Computed values

Task: estimate the LAK result for orthorhombic Mg1 Pb1 Te4 Zn2 (Amm2, No. 38) (on the lattice of MgCdZn2Te4) (remark: doubtful).
Answer: electron band mass 0.21 m_0

Q: What does PET-OMat-S (machine-learned potential) give for tetragonal In1 Lu1 Sn2 (P4/nmm, No. 129)?
A: The volume per atom is 25.3 Å^3/atom.

Task: estimate the PBEsol+U result for trigonal I1 Ni1 O6 Rb1 (P312, No. 149).
Answer: computed band-gap energy 1.69 eV

Task: estimate the GW (G0W0 from PBEsol) result for cubic Cs2 F6 Si1 (Fm-3m, No. 225) (+1% biaxial strain in the (111) plane).
Answer: computed band-gap energy 10.66 eV

Task: estimate the DFT (LDA) result for monoclinic Ag2 Cd1 Se2 Sn1 Te2 (C2, No. 5) (remark: doubtful: the gap is so narrow that the bands may be crossed or inverted).
Answer: computed E_g^dir 0.028 eV

Experimentally, K1 O2 Yb1 (R-3m) has a density of 6.54 g/cm³ (α-NaFeO2 type, powder, directly measured, not X-ray density) and a = 3.4 Å (tabulated as the in-plane octahedron edge).
Q: What does DFT-HSE06 give for rhombohedral K1 O2 Yb1 (R-3m, No. 166)?
A: The calculated density is 6.656 g/cm3, the average nearest-neighbor distance is 2.378 Å, the lattice constant a is 3.372 Å, the c is 18.55 Å and the mean K-site bond distance (CN = 6) is 2.769 Å.

Q: What does HISS+SOC give for Hf2ZnAl (P4/mmm)?
A: The density of states within about 0.2 eV of the Fermi energy is 0.691 states/eV per atom and the mean Fermi speed is 3.784 10⁵ m/s.

Q: What does r2SCAN+D3(BJ) give for triclinic C14H16Cl2N2O6 (P-1, No. 2) (+2.4% biaxial strain in the (100) plane) (remark: doubtful: the result may have an error that comes from the set-up or the analysis)?
A: The hole conductivity effective mass (directional harmonic mean) is 3.844 m_0.

Q: What does MS-B86bl give for trigonal Co5 Ni1 Pd4 (P3m1, No. 156)?
A: The density of states within about 0.2 eV of the Fermi energy is 0.838 states/eV per atom, the spin polarization ratio near the Fermi energy is -63.06 % and the maximum site-projected spin moment is 2.071 Bohr magnetons.

Q: What does DFT (LDA) give for Ni2CuSn (P4/mmm)?
A: The density of states within about 0.2 eV of the Fermi energy is 0.533 states/eV per atom and the mean Fermi speed is 4.745 10⁵ m/s.

Task: estimate the DFT-r2SCAN result for tetragonal Al1 Cu1 Se4 Ti1 (I-4, No. 82).
Answer: volume per atom 24.3 Å^3/atom

Q: What does DFT-HSE06 give for orthorhombic C2 N2 Te3 (Pnma, No. 62) (remark: doubtful: it includes the strain energy of another functional's geometry)?
A: The enthalpy of formation is 0.54 eV per atom.